Calculated properties

ZrSiO<sub>4</sub>(100) (space group I-4m2, tetragonal), d<sub>slab</sub> = 7.4 Å by rigid-ion Morse (force field) → surface energy σ 1.66 J/m2
Ga<sub>4</sub>ScAl<sub>3</sub>O<sub>12</sub> (space group P1, triclinic) by r2SCAN+rVV10 → cell volume per atom 10.3 Å3/atom
ordered Hf<sub>0.5</sub>Ti<sub>0.5</sub>Si (space group P2<sub>1</sub>/m, monoclinic) by DFT-PBEsol → ΔH<sub>f</sub> -0.86 eV/atom
ordered InAs<sub>0.25</sub>Sb<sub>0.5</sub>P<sub>0.25</sub> (space group Pm, monoclinic) by PET-OMat-S+D3(BJ) (machine-learned potential) → cell volume per atom 31.0 Å3/atom
NiAuSn2 (space group P-3m1), (10-10) surface, 10.8 Å film by PET-OMat-S (machine-learned potential) → surface energy σ 0.71 J/m2
ordered NbAs<sub>0.5</sub>P<sub>0.5</sub>(010) (space group Imm2, orthorhombic), d<sub>slab</sub> = 3.4 Å by DFT-PBEsol → IP 4.92 eV
IrPtGe2 (space group Pmn21), (100) surface, 3.7 Å film by DFT (r2SCAN) → average nearest-neighbor distance 2.466 Å, vertical distance between the film's topmost and bottommost nuclei 2.628 Å, shortest interatomic contact 2.466 Å
Cs<sub>2</sub>SnBr<sub>2</sub>I<sub>4</sub>(110) (space group Imm2, orthorhombic), d<sub>slab</sub> = 13.7 Å by HSE06@PBE → EA 4.96 eV
pyrite-type PdSe<sub>2</sub>(010), d<sub>slab</sub> = 9.4 Å by DFT (r2SCAN) → WF 4.96 eV; vs experimental value: PdSe2 (puckered pentagonal layered, Pbca): work function 4.88 eV (film, 20 layers, Kelvin probe force microscopy)
HfPbGeSiO8 (space group P-1) by SevenNet-0 (machine-learned potential) → polycrystalline transverse sound velocity 3.430 km/s, θ<sub>D</sub>^el 511.0 K
In<sub>2</sub>GeSiO<sub>7</sub> (space group Cm, monoclinic) by DFT-PBEsol → ΔH<sub>f</sub> -2.03 eV/atom
Si<sub>5</sub>C<sub>3</sub> (space group Pm, monoclinic), Bi<sub>Si</sub> defect (site 4 of 5), substituted fraction x = 1/20 by LAK (remark: doubtful: it includes the strain energy of another functional's geometry) → substitution energy 4.83 eV
SrHBr (space group P4/nmm) by DFT-PBE → calculated band gap 3.76 eV
MoCoSi(110) (space group F-43m, cubic), d<sub>slab</sub> = 7.8 Å by DFT (r2SCAN) (remark: doubtful: the gap is so narrow that the bands may be crossed or inverted) → calculated band gap 0.10 eV
ordered Zr<sub>5</sub>Al<sub>0.5</sub>Ga<sub>0.5</sub>Sn<sub>3</sub> (space group P-31m, trigonal) by MS2 → calculated band gap 0.00 eV
AlN (space group F-43m) by PET-OMat-S (machine-learned potential) → bulk modulus B 190 GPa; vs experimental value: AlN (P63mc): bulk modulus 200 GPa (polycrystal, ultrasonic)
Zn<sub>2</sub>PI (space group R3m, rhombohedral) by DFT-PBEsol → cell volume per atom 25.1 Å3/atom
ordered Sn<sub>0.5</sub>Ge<sub>0.5</sub>S<sub>0.5</sub>Se<sub>1.5</sub> (space group Cm, monoclinic), atomically thin sheet, 2-layer stack by HSE06@PBE → calculated band gap 0.89 eV
ordered Sn<sub>0.5</sub>Ge<sub>0.5</sub>Bi<sub>2</sub>S<sub>4</sub> (space group C2/m, monoclinic), atomically thin sheet, layer number N = 1 by r2SCAN+rVV10 → EA 5.26 eV
ordered Hf<sub>0.5</sub>Zr<sub>0.5</sub>O<sub>2</sub>(100) (space group P2<sub>1</sub>, monoclinic), d<sub>slab</sub> = 15.3 Å by WC → EA 3.70 eV
ZrN (space group P6<sub>3</sub>/mmc, hexagonal), neutral V<sub>Zr</sub> defect, 36-atom simulation cell, Zr-rich chemical potentials by DFT-PBE → E<sub>form</sub> 4.07 eV
α-NaS (space group P-62m), Cl substituting for S (site 2 of 2), 16.7% Cl by PBEsol0 → calculated HOMO-LUMO gap 0.000 eV
In<sub>5</sub>Ga<sub>2</sub>N<sub>7</sub> (space group R3m, rhombohedral) by DFT-PBEsol → ΔH<sub>f</sub> -0.14 eV/atom
3C-SiC, Ga<sub>Si</sub> defect, substituted fraction x = 1/16 by DFT-PBE → lattice parameter a 4.398 Å, avg. dopant–NN distance (4 neighbors) 2.015 Å, atomic volume change ΔΩ/Ω<sub>0</sub> 1.270 %